C9H8N4O2S (P-1): calculated and measured properties

### Volume
| source | value | notes |
|---|---|---|
| r²SCAN+rVV10 | 9.78 Å³/atom | calculated |
| lab | 10.30 Å³/atom | 120 K, diffraction |